Within GGA-PBEsol, molybdenum (Mo) is found to have a volume of 15.3 Å³ per atom. As measured, it has a volume of 15.57 Å³/atom (diffraction).
ordered W0.75Mo0.25O3 (Pmm2) was studied in GGA-PBEsol, where its volume equals 13.9 Å³ per atom.
Within GGA-PBEsol, hexagonal delafossite copper scandium oxide is found to have a volume of 12.6 Å³ per atom. In experiments on it, the volume is 12.77 Å³/atom (100 K, diffraction).
Within PBE+D3(BJ), Hf2 S3 Se3 Ti1 (P3m1) is found to have a volume of 21.8 Å³ per atom.
In3Ga2P3As2 (R3m) was studied in GGA-PBE, where its volume equals 25.7 Å³ per atom.
ordered CdS0.5Se0.5 (P3m1) was studied in GGA-PBEsol, where its volume equals 26.5 Å³ per atom.
Cl4 Cu1 Na3 (P-43m) was studied in GGA-PBE, where its volume equals 27.3 Å³ per atom.
24R-carborundum (-0.75% biaxial strain in the (0001) plane) was studied in Tersoff (force field), where its volume equals 9.9 Å³ per atom. In experiments on unstrained SiC (24-layer polytype, R3m), the volume is 10.37 Å³/atom (diffraction).
Within r2SCAN+D3(BJ), Ba2 P1 (R-3m) is found to have a volume of 49.7 Å³ per atom.
Within GGA-PBEsol, B2 Co1 Fe1 (Pmn2_1) (+1.5% biaxial strain in the (010) plane) is found to have a volume of 7.7 Å³ per atom.
Within GGA-PBEsol, Au3 I1 K1 N1 (P3m1) is found to have a volume of 26.8 Å³ per atom.
ordered CuGa0.5Al0.5Se2 (I-4) (-1% uniaxial strain along [001]) was studied in GGA-PBE, where its volume equals 22.4 Å³ per atom.
Within GGA-PBEsol, Al5 Ga1 P6 (Cm) is found to have a volume of 20.4 Å³ per atom.
Within DFT-LDA, ordered Hg0.5Zn0.5Se0.5Te0.5 (R3m) is found to have a volume of 27.2 Å³ per atom.
Within DFT-LDA, I1 Mn1 Sb1 Se2 (C2/m) (no spin) is found to have a volume of 22.0 Å³ per atom. When I1 Mn1 Sb1 Se2 (C2/m) is measured, the volume is 27.15 Å³/atom (153 K, diffraction).
ordered In0.75Ga0.25Sb0.25As0.75 (Pmm2) (+1% biaxial strain in the (001) plane) was studied in DFT-LDA, where its volume equals 28.2 Å³ per atom.
Ce3 Ga1 (Pm-3m) (at 0.5 GPa) was studied in MACE-MPA-0 (machine-learned potential), where its volume equals 25.1 Å³ per atom.
Within PET-OMat-S (machine-learned potential), Fe1 Pd1 (C2/m) is found to have a volume of 12.7 Å³ per atom.
Ag1 Cu1 In1 Pd1 (F-43m) was studied in GGA-PBEsol, where its volume equals 15.7 Å³ per atom.
Fe1 La2 Mn1 Si2 (P-4m2) was studied in SevenNet-l3i5 (machine-learned potential), where its volume equals 19.8 Å³ per atom.
hafnium(IV) oxide (HfO2) (P4_2/nmc) (-3% biaxial strain in the (001) plane) was studied in GGA-PBE, where its volume equals 10.6 Å³ per atom. Experiment gives unstrained HfO2 (P21/c) a volume of 11.53 Å³/atom (diffraction).
ordered CuTlS0.5Se1.5 (C2) was studied in PET-OMat-S (machine-learned potential), where its volume equals 25.6 Å³ per atom.
Al3 N2 P2 Sb1 (Pm) (at 20 GPa) was studied in SevenNet-l3i5 (machine-learned potential), where its volume equals 12.4 Å³ per atom.
Within PBEsol+U, ordered Mg0.8Zn0.2Se (I4/m) is found to have a volume of 19.9 Å³ per atom.